Formula; Symmetry; Case; Functional; Calculated band gap [eV]; measured
CoNi2Se4; C2/m; -; DFT-PBEsol; 0.0; -
Hf2PtS6; R-3; P = 2 GPa; DFT (LDA); 1.1; -
TiTaNiGe5; P4/mmm; -; TM; 0.0; -
Hf3PtS8; P-3m1; -; M06-SX; 1.8; -
BaEuIrZn6; P3m1; at the lattice parameters of BaCaIrZn6; hybrid DFT (HSE06); 0.0; -
CoPd3; Pmmn; spins up-up-down-down; DFT-PBEsol; 0.0; -
LaBi2O4Cl; P4/mmm; (001) plane strained biaxially by -0.5%; hybrid DFT (HSE06); 2.2; unstrained LaBi2O4Cl (P21/c): band gap = 2.79 eV (powder, optical absorption edge)
In4SeS2; R-3m; -; DFT (LDA); 0.0; -